Calculated properties

Compound; Space group; System; Theory; Remark; Result; lab value
orthorhombic ordered Hf0.5Ti0.5O2; P21212; Ta_Hf center, 1 of 4 replaced; PBE0; doubtful; "cell spin magnetic moment 0.000 μB; maximum site-projected spin moment 0.058 μB"; -
CuO; P42/mmc; (101) surface, 10.2 Å film; PBE+D3(BJ); -; electronic DOS in a window of about ±0.2 eV centered on the Fermi energy 0.625 states/eV per atom; -
cubic Pb2NiWO6; Fm-3m; -; r²SCAN; doubtful; harmonic mean of the directional hole effective masses 0.712 m_e; -
cubic perovskite CsPbBr3; -; -; PET-OMat-S+D3(BJ) (machine-learned potential); -; volume 41.6 Å3/atom; volume 40.45 Å³/atom (diffraction)
zinc-blende ZnS; F-43m; neutral O interstitial, 32-atom cell, from the pure elements; GGA-PBEsol; -; formation energy E_f 0.21 eV; -
orthorhombic Si2N2O; Cmc21; -; GGA-PBE; -; "lattice parameter a 8.966 angstrom; b lattice parameter 5.550 angstrom; unit-cell edge length c 4.898 angstrom"; a = 8.871, b = 5.491, c = 4.85 Å (diffraction, on the paper's own axes)
tetragonal Tl2NiSnTe4; I-42m; -; GGA-PBEsol; -; calculated band gap Eg 0.00 eV; -
NbNiAl2; I-4m2; -; GGA-PBE; -; electronic DOS in a window of about ±0.4 eV centered on the Fermi energy 0.810 states/eV per atom; -